crystal, symmetry, system, measured, functional, volume per atom [Å^3/atom]
rhombohedral GaS (gallium(II) sulfide), R-3m, -1.5% uniaxial strain along [0001], unstrained GaS (P63/mmc): volume = 21.57 Å³/atom (diffraction), PET-OMat-S+D3(BJ) (machine-learned potential), 21.2
orthorhombic Ga4AlP2N2Sb, Imm2, -, -, r2SCAN-L, 17.4
Cd2SSe, Pmc21, -, -, Stillinger-Weber (force field), 26.2
trigonal Ta2VSi2C5, P3m1, -, -, r2SCAN+SOC, 12.0
cubic HfIrPdIn, F-43m, -, -, rSCAN, 17.3
BiSeBr, P21/m, -, -, rVV10, 32.9
monoclinic V2MoTe6, C2/m, -2.25% uniaxial strain along [010], -, HSE06+D3(BJ), 22.3
orthorhombic ScAsO4 (scandium arsenate), Cmmm, -, -, MACE-MPA-0 (machine-learned potential), 11.0
tetragonal ordered Cd0.2Hg0.8Te, I-4, -, -, r²SCAN, 35.5
monoclinic PdNb2Se6, C2/m, -, -, optB88-vdW, 23.1
cubic MgHfIrGa, F-43m, -, -, PET-OMAD-S (machine-learned potential), 16.1
tetragonal Mg4TaO5, I4/m, -, -, HSE06, 9.9
orthorhombic ordered In0.75Ga0.25Sb, Amm2, -, -, r2SCAN+D3(BJ)-ATM, 33.2
MgZn4Se5, I-4m2, -4.5% biaxial strain in the (001) plane, -, PET-MAD-S 1.6 (machine-learned potential), 22.4
tetragonal ZnSn4SeTe4, I4mm, -, -, r²SCAN, 29.9
Mg3Zn3S2Te3Se, Cm, +1% uniaxial strain along [010], -, PET-OMat-S (machine-learned potential), 27.2